Simulation summary

With SevenNet-0 (machine-learned potential), we obtain for rhombohedral InScZnO4 (R3m) a G_VRH of 48.39 GPa, a VRH Young's modulus of 130.8 GPa, an elastic stiffness constant C11 of 235.5 GPa, an elastic stiffness constant C12 of 148.2 GPa, an elastic stiffness constant C13 of 91.92 GPa and an elastic stiffness constant C33 of 202.3 GPa.

Calculations on monoclinic ZnCd4S4Se (Cm) with PET-MAD-S 1.6 (machine-learned potential) yield a G_VRH of 18.04 GPa, a VRH Young's modulus of 49.19 GPa, a maximum zone-centre phonon frequency ω_max of the modelled cell of 306.0 cm^-1, an alloy formation enthalpy from the Imm2 parent compounds Cd5S4Se and Zn5S4Se of 8.924 meV/atom, a ν (Hill average) of 0.363 and a polycrystalline P-wave velocity of 4.165 km/s.

Calculations on trigonal SnGe4C (P3m1) with PET-MAD-S 1.6 (machine-learned potential) yield a G_VRH of 33.71 GPa, a VRH Young's modulus of 86.94 GPa, an elastic stiffness constant C11 of 102.7 GPa, an elastic stiffness constant C12 of 44.01 GPa, an elastic stiffness constant C13 of 45.36 GPa and an elastic stiffness constant C33 of 154.5 GPa.

Calculations on hexagonal CeNiAs (P63/mmc) with SevenNet-0 (machine-learned potential) yield a G_VRH of 26.82 GPa, a VRH Young's modulus of 74.07 GPa, an elastic stiffness constant C11 of 158.4 GPa, an elastic stiffness constant C12 of 121.7 GPa, an elastic stiffness constant C13 of 73.27 GPa and an elastic stiffness constant C33 of 116.9 GPa.

With MACE-MPA-0 (machine-learned potential), we obtain for α-Sn (Fd-3m) a G_VRH of 10.69 GPa, a VRH Young's modulus of 29.20 GPa, an elastic stiffness constant C11 of 48.06 GPa, an elastic stiffness constant C12 of 30.21 GPa, an elastic stiffness constant C44 of 12.07 GPa and a ν (Hill average) of 0.365. Experimentally, it has a C11 of 69 GPa (cubic, single crystal), a C12 of 29.3 GPa (gray tin, 300 K) and a C44 of 32 GPa (inelastic neutron scattering data). Experimentally, Sn (I41/amd) has a shear modulus of 18.4 GPa (cast) and a Poisson's ratio of 0.33 (293 K, annealed). Experimentally, Sn (tetragonal (white tin), I41/amd) has a Young's modulus of 53 GPa.

With PET-OMat-S (machine-learned potential), we obtain for tetragonal Ga2SbP (P-4m2) a G_VRH of 36.36 GPa, a VRH Young's modulus of 89.65 GPa, an alloy formation enthalpy from the F-43m parent compounds GaSb and GaP of 69.11 meV/atom, a ν (Hill average) of 0.233, a polycrystalline P-wave velocity of 4.661 km/s and a transverse acoustic velocity vT in polycrystalline form of 2.751 km/s.

Calculations on rhombohedral MgZn4S5 (R3m) with PET-OMat-S (machine-learned potential) yield a G_VRH of 29.91 GPa, a VRH Young's modulus of 77.95 GPa, an elastic stiffness constant C11 of 109.4 GPa, an elastic stiffness constant C12 of 49.10 GPa, an elastic stiffness constant C13 of 38.04 GPa and an elastic stiffness constant C33 of 124.4 GPa.

Calculations on orthorhombic Nb2AsP (Imm2) with SevenNet-l3i5 (machine-learned potential) yield a G_VRH of 90.06 GPa and a VRH Young's modulus of 230.6 GPa.

Calculations on tetragonal AlBP2 (P-4m2) with revPBE+D3 yield a G_VRH of 78.33 GPa, a VRH Young's modulus of 190.9 GPa, a ν (Hill average) of 0.219, a polycrystalline P-wave velocity of 9.126 km/s, a transverse acoustic velocity vT in polycrystalline form of 5.476 km/s and a Debye characteristic temperature from elastic data of 718.0 K.

Calculations on MgSnAs2 (R3m) with PET-OMat-S (machine-learned potential) yield a G_VRH of 17.60 GPa, a VRH Young's modulus of 46.33 GPa, an elastic stiffness constant C11 of 73.22 GPa, an elastic stiffness constant C12 of 37.32 GPa, an elastic stiffness constant C13 of 22.65 GPa and an elastic stiffness constant C33 of 69.01 GPa.

With PET-MAD-S 1.6 (machine-learned potential), we obtain for cubic Ba3Sr (Fm-3m) a G_VRH of 4.31 GPa, a VRH Young's modulus of 10.87 GPa, a mixing energy relative to Sr and Ba in the Im-3m structure of -1.519 meV/atom and a ν (Hill average) of 0.261.

Calculations on monoclinic Al7InN4P4 (Cm) with PET-OMat-S (machine-learned potential) yield a G_VRH of 59.63 GPa, a VRH Young's modulus of 152.3 GPa, a maximum zone-centre phonon frequency ω_max of the modelled cell of 628.0 cm^-1 and an alloy formation enthalpy from the Pmc21 parent compounds In2NP and Al2NP of 36.83 meV/atom.

Calculations on Na4BrCl3 (Pm-3m) with GGA-PBEsol yield a G_VRH of 14.54 GPa, a VRH Young's modulus of 36.62 GPa, a maximum zone-centre phonon frequency ω_max of the modelled cell of 201.5 cm^-1, an alloy formation enthalpy from the Fm-3m parent compounds NaBr and NaCl of 9.358 meV/atom, a ν (Hill average) of 0.259 and a polycrystalline P-wave velocity of 4.216 km/s.

Calculations on In4ScAlAs6 (P3m1) with PET-MAD-S 1.6 (machine-learned potential) yield a G_VRH of 19.29 GPa, a VRH Young's modulus of 52.19 GPa, an elastic stiffness constant C11 of 91.49 GPa, an elastic stiffness constant C12 of 43.94 GPa, an elastic stiffness constant C13 of 38.13 GPa and an elastic stiffness constant C33 of 108.1 GPa.

With r²SCAN, we obtain for GaAlAsP (I212121) a G_VRH of 50.17 GPa, a VRH Young's modulus of 124.9 GPa, an alloy formation enthalpy from the P-4m2 parent compounds GaAlAs2 and GaAlP2 of 3.464 meV/atom, a ν (Hill average) of 0.244, an empirical Vickers hardness estimate of 7.576 GPa and a polycrystalline P-wave velocity of 6.168 km/s.

With PET-OMAD-S (machine-learned potential), we obtain for orthorhombic Lu3Pt3InSn2 (Amm2) a G_VRH of 43.99 GPa, a VRH Young's modulus of 116.9 GPa, a maximum zone-centre phonon frequency ω_max of the modelled cell of 171.7 cm^-1, an alloy formation enthalpy from the P-62m parent compounds LuPtSn and LuPtIn of -5.577 meV/atom, a ν (Hill average) of 0.329 and a polycrystalline P-wave velocity of 3.607 km/s.

With GGA-PBE, we obtain for orthorhombic Mg3AsSb (Pmm2) a G_VRH of 22.46 GPa and a VRH Young's modulus of 56.70 GPa.

Calculations on monoclinic In3GaSe4 (Pm) with PET-OMat-S+D3(BJ) (machine-learned potential) yield a G_VRH of 15.67 GPa and a VRH Young's modulus of 39.54 GPa.

With SevenNet-0 (machine-learned potential), we obtain for Co2CdSi (P4/mmm) a G_VRH of 56.90 GPa, a VRH Young's modulus of 154.9 GPa, an elastic stiffness constant C11 of 312.6 GPa, an elastic stiffness constant C12 of 169.7 GPa, an elastic stiffness constant C13 of 123.8 GPa and an elastic stiffness constant C33 of 245.3 GPa.

Calculations on orthorhombic TaNbN2 (Pmm2) with PET-OMAD-S (machine-learned potential) yield a G_VRH of 197.0 GPa and a VRH Young's modulus of 486.7 GPa.

Calculations on triclinic Si3GeS4Se4 (P1) with PET-OMAD-S+D3(BJ) (machine-learned potential) yield a G_VRH of 18.18 GPa, a VRH Young's modulus of 44.47 GPa, a maximum zone-centre phonon frequency ω_max of the modelled cell of 524.4 cm^-1, an alloy formation enthalpy from the Pc parent compounds GeSSe and SiSSe of 5.699 meV/atom, a ν (Hill average) of 0.223 and a polycrystalline P-wave velocity of 3.681 km/s.

Calculations on In2PSb (P3m1) with PET-MAD-S 1.6 (machine-learned potential) yield a G_VRH of 23.33 GPa, a VRH Young's modulus of 60.83 GPa, an elastic stiffness constant C11 of 83.14 GPa, an elastic stiffness constant C12 of 36.55 GPa, an elastic stiffness constant C13 of 30.31 GPa and an elastic stiffness constant C33 of 104.5 GPa.

Calculations on tetragonal Ag4CaCdN2I2 (I4/mmm) with PET-OMAD-S (machine-learned potential) yield a G_VRH of 21.65 GPa, a VRH Young's modulus of 59.36 GPa and a maximum zone-centre phonon frequency ω_max of the modelled cell of 427.5 cm^-1.

With PET-OMAD-S (machine-learned potential), we obtain for monoclinic ScInAl2N4 (Pm) a G_VRH of 71.68 GPa, a VRH Young's modulus of 187.2 GPa and a maximum zone-centre phonon frequency ω_max of the modelled cell of 710.0 cm^-1.

With MACE-MPA-0 (machine-learned potential), we obtain for hexagonal HfMoN2 (P-6m2) a G_VRH of 125.4 GPa, a VRH Young's modulus of 327.3 GPa, an elastic stiffness constant C11 of 432.1 GPa, an elastic stiffness constant C12 of 180.4 GPa, an elastic stiffness constant C13 of 178.2 GPa and an elastic stiffness constant C33 of 611.1 GPa.

With MACE-MPA-0+D3(BJ) (machine-learned potential), we obtain for orthorhombic Hf3Ti3N4O6 (Amm2) a G_VRH of 70.55 GPa, a VRH Young's modulus of 185.5 GPa and a ν (Hill average) of 0.314.

Calculations on tetragonal PtAu (P4/mmm) with EAM (force field) yield a G_VRH of 40.95 GPa, a VRH Young's modulus of 114.9 GPa, a mixing energy relative to Pt and Au in the Fm-3m structure of 47.12 meV/atom, a ν (Hill average) of 0.403, a polycrystalline P-wave velocity of 3.634 km/s and a transverse acoustic velocity vT in polycrystalline form of 1.465 km/s.

Calculations on orthorhombic Y3NbO7 (Cmcm) with MACE-MPA-0 (machine-learned potential) yield a G_VRH of 71.62 GPa, a VRH Young's modulus of 182.8 GPa, a maximum zone-centre phonon frequency ω_max of the modelled cell of 865.5 cm^-1, a ν (Hill average) of 0.276, a polycrystalline P-wave velocity of 6.630 km/s and a transverse acoustic velocity vT in polycrystalline form of 3.688 km/s. In experiments on Y3NbO7 (Fm-3m), the Young's modulus is 236 GPa.

With PBE+D3(BJ), we obtain for trigonal Ga4TeSe3 (P3m1) a G_VRH of 18.38 GPa, a VRH Young's modulus of 45.84 GPa, an elastic stiffness constant C11 of 85.93 GPa and an elastic stiffness constant C12 of 22.30 GPa.

Calculations on ZrNiSi2 (Pmn21) with SevenNet-l3i5 (machine-learned potential) yield a G_VRH of 38.75 GPa, a VRH Young's modulus of 105.9 GPa, a ν (Hill average) of 0.367, a polycrystalline P-wave velocity of 5.615 km/s, a transverse acoustic velocity vT in polycrystalline form of 2.574 km/s and a Debye characteristic temperature from elastic data of 353.1 K.

Calculations on Sc3CdC (Pm-3m) with GGA-PBEsol yield a G_VRH of 49.99 GPa, a VRH Young's modulus of 128.4 GPa, an elastic stiffness constant C11 of 142.9 GPa, an elastic stiffness constant C12 of 77.72 GPa and an elastic stiffness constant C44 of 66.56 GPa.

With MACE-MPA-0 (machine-learned potential), we obtain for orthorhombic Al2In2Sb3N (Cmm2) (remark: doubtful: it relaxed to a cell whose proportions differ from the given one's by over 8%) a G_VRH of 15.60 GPa, a VRH Young's modulus of 42.66 GPa, a maximum zone-centre phonon frequency ω_max of the modelled cell of 536.6 cm^-1 and an alloy formation enthalpy from the P-43m parent compounds In4Sb3N and Al4Sb3N of -10.27 meV/atom.